At the GGA-PBEsol level, CuLa2Si [R3m, No. 160] shows a volume of 22.1 Å³/atom.
According to r²SCAN, Ag5Au [P-62m, No. 189] has a volume of 17.4 Å³/atom.
According to PET-OMAD-S (machine-learned potential), AlAg3 [R-3m, No. 166] has a volume of 16.4 Å³/atom.
According to GGA-PBEsol, L21 AlCu2Mn has a volume of 12.5 Å³/atom. Measurements on AlCu2Mn (Fm-3m) find a volume of 13.17 Å³/atom (diffraction).
At the PET-OMAD-S (machine-learned potential) level, GaB4As2P2Sb [P1, No. 1] shows a volume of 14.9 Å³/atom.
At the r²SCAN level, TiNb5Co4Ni2 [Imm2] shows a volume of 13.8 Å³/atom.
According to GGA-PBEsol, Ta2CN [Cmc21] has a volume of 10.9 Å³/atom.
According to PET-OMAD-S (machine-learned potential), β-Zn2V2O7 [C2/m] has a volume of 12.0 Å³/atom. As measured, it has a volume of 12.71 Å³/atom (diffraction).
At the HSEsol level, NiCuRuW [Pmmm, No. 47] shows a volume of 12.5 Å³/atom.
At the r²SCAN level, Co5MnTi4 [P4/mmm, No. 123] shows a volume of 13.1 Å³/atom.
At the r²SCAN+D3(BJ)-ATM level, Ta2LiNaS4 [P-3m1, No. 164] shows a volume of 16.4 Å³/atom.
At the r²SCAN level, Ti4Eu3BaO10 [I4/mmm, No. 139] shows a volume of 13.3 Å³/atom.
According to GGA-PBEsol, Ta5Sb4 [I4/m, No. 87] has a volume of 20.5 Å³/atom. Experiment gives Ta5Sb4 (I4/m) a volume of 20.62 Å³/atom (293 K, diffraction).
At the GGA-PBEsol level, BiSO3F [P21/m] shows a volume of 17.4 Å³/atom.
According to GGA-PBEsol, CrCoPt2 [P4/mmm] (remark: doubtful) has a volume of 13.2 Å³/atom. When it is measured, the volume is 13.66 Å³/atom (diffraction).
At the MACE-MPA-0 (machine-learned potential) level, MoNb2 [I4/mmm, No. 139] shows a volume of 17.2 Å³/atom.
At the SevenNet-l3i5 (machine-learned potential) level, BiAlCdTe [Cm, No. 8] shows a volume of 34.9 Å³/atom.
According to PET-OMat-S+D3(BJ) (machine-learned potential), PdSe6I2 [P-1] (remark: doubtful: it relaxed to a cell whose proportions differ from the given one's by over 8%) has a volume of 27.3 Å³/atom.
According to PET-OMAD-S (machine-learned potential), BiNiSrBaO6 [I-4m2, No. 119] has a volume of 13.1 Å³/atom.
According to HSE, MgAlGaS2Se2 [P1] has a volume of 24.0 Å³/atom.
At the GGA-PBEsol level, Cu4Sc2Y2O4Te3Se [I4mm, No. 107] shows a volume of 16.8 Å³/atom.
At the GGA-PBEsol level, Lu5LaN6 [C2/m, No. 12] shows a volume of 13.9 Å³/atom.
At the GGA-PBEsol level, scheelite-type lutetium vanadate shows a volume of 11.2 Å³/atom. In experiments on LuVO4 (I41/amd), the volume is 12.80 Å³/atom (298 K, diffraction).
According to GGA-PBEsol, Ti2Nb2NiCu3 [Pmm2] has a volume of 14.1 Å³/atom.
At the SOGGA11 level, Sn2Cd2As3Sb [P1, No. 1] shows a volume of 29.0 Å³/atom.
According to HSEsol, ZnPdLi2O4 [P2/m, No. 10] has a volume of 9.1 Å³/atom.
According to GGA-PBEsol, Hf3Si2 [P4/mbm, No. 127] has a volume of 17.6 Å³/atom.
According to HSE, Ga5AlAg8 [Pm, No. 6] has a volume of 17.4 Å³/atom.
According to GGA-PBEsol, MnMgRbCl6 [C2, No. 5] has a volume of 28.1 Å³/atom.
At the MACE-MPA-0 (machine-learned potential) level, Ga2FeY8 [C2/m, No. 12] shows a volume of 26.2 Å³/atom.
At the PET-OMAD-S (machine-learned potential) level, AlWGe [I4mm, No. 107] shows a volume of 14.8 Å³/atom.
At the GGA-PBEsol level, Bi3Mg4Li4As [P-43m, No. 215] shows a volume of 23.9 Å³/atom.